{"formula": "η-MgZn2", "sg": "P6_3/mmc", "xc": "r2SCAN", "L* value": 91, "CIELAB a* (+ red, − green)": 0.00, "CIELAB b*": -1, "C*ab": 1}
{"formula": "CsAgCu2Br4", "sg": "I222", "xc": "HSE06", "computed band-gap energy [eV]": 3.33}
{"formula": "Sr4IrZn", "sg": "C2/c", "xc": "r2SCAN", "partial DOS of Sr 4d states at EF per eV and Sr atom": 0.56, "partial DOS of Ir 5d states at EF per eV and Ir atom": 0.24, "partial DOS of Zn 3d states at EF per eV and Zn atom": 0.003}
{"formula": "Ti3VC2As2", "sg": "P3m1", "xc": "r2SCAN", "average partial charge on titanium by Bader partitioning [e]": 1.59, "average partial charge on vanadium by Bader partitioning [e]": 1.36, "average partial charge on carbon by Bader partitioning [e]": -1.95, "average partial charge on arsenic by Bader partitioning [e]": -1.11}
{"formula": "Pd5Pt4Ag", "sg": "P4/mmm", "xc": "r2SCAN", "computed band-gap energy [eV]": 0.00}
{"formula": "C14H10Ag2N2O9", "sg": "C2/c", "xc": "r2SCAN+rVV10", "volume [Å^3/atom]": 10.0}
{"formula": "ScCo4Sn2Ge4", "sg": "I-42m", "xc": "r2SCAN", "total DOS at the Fermi energy calculated with SOC [per eV per atom]": 0.44}
{"formula": "BaNi5P2", "sg": "Immm", "xc": "r2SCAN", "average partial charge on barium by Bader partitioning [e]": 1.19, "average partial charge on nickel by Bader partitioning [e]": 0.01, "average partial charge on phosphorus by Bader partitioning [e]": -0.61}
{"formula": "B19 TiPt", "xc": "r2SCAN", "fractional change in magnetic moment per fractional change in volume": 3.59, "incompressibility K [GPa]": 202}
{"formula": "YTi2Ga4", "sg": "I4/mmm", "xc": "r2SCAN", "volume [Å^3/atom]": 17.7, "measured": "volume 17.65 Å³/atom (diffraction)"}
{"formula": "calcium ferrite-type NaTi2O4", "xc": "r2SCAN+U", "Re εr at 633 nm wavelength": 4.0, "imaginary permittivity ε″ at 633 nm": 0.72}
{"formula": "PaPdGeH", "sg": "P3m1", "xc": "HSE06", "computed band-gap energy [eV]": 0.35}